triclinic C14H14N4O4 (space group P-1), at p = 2 GPa by r2SCAN+D3(BJ) => V/N 8.2 Å³ per atom; vs lab value: C14H14N4O4 (P-1) at ambient pressure: volume = 9.93 Å³/atom (298 K, diffraction)
Pd5Pt (space group P-62m), on the lattice of Pd5Ni by GGA-PBEsol => nearest-neighbor distance averaged over all atoms 2.692 Å, mean Pt-site bond distance (CN = 12) 2.706 Å
tetragonal CuMoFe2Pt4 intermetallic (space group P4/mmm), ε_biax = +1.5% in the (001) plane by EAM (force field) => E(ε) − E(0) 1.951 meV/atom, ⟨σ∥⟩ (tension positive) 1.397 GPa
orthorhombic Ti4PdCu intermetallic (space group Cmmm) by revTPSS => density of states within about 0.2 eV of the Fermi energy 0.631 states/eV per atom
triclinic Hf2Nb7C6 (hafnium niobium carbide) (space group P1) by r²SCAN => V/N 13.3 Å³ per atom
tetragonal Au4Ga intermetallic (space group I-42m) by GGA-PBEsol => formation enthalpy 0.02 eV atom⁻¹
monoclinic Ag4Cd2Sn2SOTe6 (space group Cm) by r²SCAN => average first-shell bond length around the Cd site 2.728 Å
cubic CdPtSn intermetallic (space group F-43m) by HSE (remark: without LO-TO splitting) => highest-frequency Γ mode without LO–TO splitting 141 cm^-1
monoclinic ordered Al0.5Ga0.5S (space group Cm) by TASK => mh* (harmonic average over directions) 0.809 m0
tetragonal RuFe3Al4 intermetallic (space group P4/mmm) by GGA-PBEsol => density of states within about 0.2 eV of the Fermi energy 1.000 states/eV per atom, degree of spin polarisation around EF -59.24 %, polycrystalline shear modulus in the Voigt-Reuss-Hill approximation 108.1 GPa, isotropic Young's modulus in the Voigt–Reuss–Hill (VRH) scheme 272.9 GPa, C11 281.2 GPa, C12 131.9 GPa
rhombohedral CdLa2MnO6 (cadmium lanthanum manganese oxide) (space group R-3) by GGA-PBEsol => maximum local spin moment 2.508 μB
tetragonal CrRh2 intermetallic (space group I4/mmm) by MACE-MPA-0 (machine-learned potential) => polycrystalline shear modulus in the Voigt-Reuss-Hill approximation 120.5 GPa, isotropic Young's modulus in the Voigt–Reuss–Hill (VRH) scheme 303.3 GPa, C11 397.2 GPa, C12 84.17 GPa, C13 138.5 GPa, C33 369.4 GPa
monoclinic ordered Y2CoIn0.5Ga1.5 (space group Cm), uniaxial strain ∥ [010]: +1.5% by LDA => calculated band-gap energy 0.00 eV
tetragonal Li8Cu intermetallic (space group I4/mmm), +2% (100) biaxial strain, out-of-plane dimension fixed by GGA-PBEsol => density of states within about 0.2 eV of the Fermi energy 0.474 states/eV per atom, E(ε) − E(0) 1.139 meV/atom, ⟨σ∥⟩ (tension positive) 0.810 GPa
hexagonal ScHfZr6 intermetallic (space group P-6m2) by GGA-PBEsol => V/N 22.4 Å³ per atom
rhombohedral ScBi2S4 (scandium bismuth sulfide) (space group R-3m) by LDA (remark: doubtful: it includes the strain energy of another functional's geometry) => formation enthalpy -0.94 eV atom⁻¹
orthorhombic MnRhNiIn intermetallic (space group Pmmm) by LDA => V/N 13.7 Å³ per atom
monoclinic FePd4Ni4 intermetallic (space group C2/m), +2% (100) biaxial strain, out-of-plane dimension fixed by HSE => calculated band-gap energy 0.00 eV
trigonal In2H2FBr3 (space group P3m1) by HSE06+D3 => calculated band-gap energy 1.69 eV
cubic YGa3 intermetallic (space group Pm-3m) by r²SCAN => V/N 19.1 Å³ per atom
tetragonal Ca2IrZnC (calcium iridium zinc carbide) (space group P4/mmm), at p = 5 GPa by r²SCAN => ΔV/V0 -6.045 %
Ga7N5P2 (space group I-4m2) by r²SCAN => density of states within about 0.4 eV of the Fermi energy 0.063 states/eV per atom
tetragonal Ru2AgNiAl4 intermetallic (space group P4mm) by GGA-PBEsol => lowest optical-branch frequency at the BZ center (negative for an imaginary mode) 75.65 cm^-1
Li5Ir6Al (space group Immm), on the lattice of Mg5Ir6Al by HSE => density of states within about 0.4 eV of the Fermi energy 0.654 states/eV per atom
tetragonal Ba3In2O6 (barium indium oxide) (space group I4/mmm) by vdW-DF2 (remark: doubtful) => reflectance at 589 nm 15.69 %
Co4Pt (space group I4/m), spins parallel by LDA => density of states within about 0.4 eV of the Fermi energy 1.320 states/eV per atom, degree of spin polarisation around EF -29.70 %, maximum local spin moment 1.550 μB
orthorhombic CoCu3 intermetallic (space group Cmcm), spin spiral, turn angle 90° by GGA-PBEsol => nearest-neighbor distance averaged over all atoms 2.438 Å
tetragonal ordered Fe3Ga0.5In0.5 (space group P4/mmm), in the unit cell of Fe6GaAl by HSE (remark: doubtful: it relaxed to a cell whose proportions differ from the given one's by over 8%) => magnetization M 2.11 Bohr magnetons per atom
rhombohedral BGa3Al3Sb7 (space group R3m) by SevenNet-l3i5 (machine-learned potential) => V/N 28.0 Å³ per atom
tetragonal NbV4Rh5 intermetallic (space group P4/mmm), uniaxial strain ∥ [100]: +2.4% by optPBE-vdW => calculated band-gap energy 0.00 eV
Fe6CGe2 (space group P-62m) by MACE-MPA-0 (machine-learned potential) (remark: without LO-TO splitting) => highest-frequency Γ mode without LO–TO splitting 466 cm^-1
alpha-yttrium fluorosulfide (space group P4/nmm) by G0W0+BSE => reflectance at 589 nm 16.93 %, n(589 nm) 2.398